formula, symmetry, system, functional, result, experimental value
Sr2Tl5In, Amm2, -, r²SCAN, computed bandgap 0.00 eV, -
ThW2O8, P422, -, r²SCAN, total magnetic moment per atom 0.00 μB/atom, -
rhombohedral TlBrO3, "R3m, rhombohedral", wavelength: 1064, "at 1064 nm, r²SCAN carried to HSE06's gap by Miller's rule", effective NLO coefficient at 1064 nm for optimised phase-matching angles 0.60 pm/V; squared phase-matched non-linear coefficient over refractive index cubed at 1064 nm 0.053 pm²/V²; powder SHG coefficient at 1064 nm 0.85 pm/V; largest nonlinear optical coefficient d at 1064 nm with all waves polarised in the same direction 1.89 pm/V, -
ThAs2, Pnma, -, r²SCAN, average volume per atom 24.3 A^3/atom, ThAs2 (P4/nmm): volume 23.86 Å³/atom (diffraction)
orthorhombic Li2BeCl4, "Pmn21, orthorhombic", -, r²SCAN, dh 0.6 pC/N; lowest principal piezoelectric d coefficient (E ∥ polar axis) -9.3 pC/N; max. piezoelectric shear coefficient d_shear 17.6 pC/N; maximum thickness-shear mode (TSM) coupling k² 6.4 %, -
monoclinic K2ZrS3, "C2/c, monoclinic", -, r²SCAN+rVV10, heat of formation -1.72 eV per atom, -
tetragonal LiMoSiAs, "P4/nmm, tetragonal", -, r²SCAN, total magnetic moment per atom 0.00 μB/atom, -
wurtz-stannite Cu2ZnSiS4, -, "temperature: 300, bands: hse06, carriers: holes, doping: 19", perturbation theory (r²SCAN), electronic contribution to the dielectric constant as entered in AMSET 6.7, -